lithium aluminum fluoride LiAlF4 (space group Cccm, #66) | r2SCAN+rVV10 | ρ 2.59 g cm⁻³ | formation energy with respect to competing phases 25 meV per atom | E_coh 5.14 eV per atom
rubidium lithium oxide RbLiO (space group P4/nmm, #129) | r2SCAN+rVV10 | formation energy from the elements -1.55 eV per atom
lithium strontium nitride LiSrN (space group P4_2/mmc, #131) | DD-r2SCANH with spin-orbit coupling | calculated band gap Eg 1.59 eV
ZnBiAsBr2 (space group Pm, #6) | r2SCAN+D4 | electron DOS mass 0.16 mₑ | minimum energy separation to the next conduction band for states near the CBM 0.62 eV | smallest principal value of the conduction-band effective mass tensor 0.13 mₑ | maximum directional electron effective mass 0.26 mₑ | energy of the next band above the CBM at the same k-point, relative to the CBM 0.75 eV | hole DOS mass 0.90 mₑ
PdAu3 intermetallic (space group I4/mmm, #139) | DFT (PBEsol) | ω_log 10.4 meV | twice the first moment of the Eliashberg function α²F(ω) 18 meV²
kesterite-type ZnCu2GeS4 | r2SCAN+rVV10 | lowest optical phonon frequency at Γ 80 cm⁻¹ | wavenumber of the highest vibrational mode at the Brillouin zone center with TO–LO splitting 393 cm⁻¹
RbSbClF3 (space group I-42m, #121) | r2SCAN meta-GGA | highest Γ-point phonon frequency without LO–TO splitting 568 cm⁻¹ | frequency of the most intense Raman mode in the 120–400 cm⁻¹ range 166 cm⁻¹ | dS/dΩ of the strongest Raman line within 120–400 cm⁻¹ 8.4 10⁻⁹ per cm and steradian | combined scattering efficiency of all Raman peaks from 120 to 400 cm⁻¹ (longitudinal optical phonons omitted) 42.6 10⁻⁹ per cm and steradian | Raman area ratio A_peak/A_total (strongest peak within 120–400 cm⁻¹ over full spectrum) 2 %
barium yttrium tantalum oxide Ba2YTaO6 (space group Fm-3m, #225) | HSE06 hybrid DFT | calculated band gap Eg 4.98 eV [expt.: band gap = 4.6 eV (powder, diffuse reflectance)]